compound, symmetry, case, theory, calculated energy gap [eV], expt.
BaTiP2S8, P-3, -, WC, 0.76, -
Bi2AlGaO6, Cm, -, DFT-r2SCAN, 2.65, -
ZrGa2Al3, P-4m2, -, TM, 0.00, -
SrHg3Ga, I4mm, "under uniaxial strain of +1.5% in the [100] direction, other dimensions fixed", r2SCAN+SOC, 0.00, -
In2HfZn3, P4/mmm, -, r2SCAN+SOC, 0.00, -
LiAg2SbS4, I-4, uniaxially strained by +1% along [110], DFT-PBEsol, 0.59, -
skippenite (Bi2Se2Te), R-3m, -, DD-r2SCANH, 1.21, "Bi2Se2Te (alloy, R-3m): band gap 0.25 eV (ARPES at 10-80 K)"
cubic HgF2, -, -, HSE06+D3(BJ), 2.86, -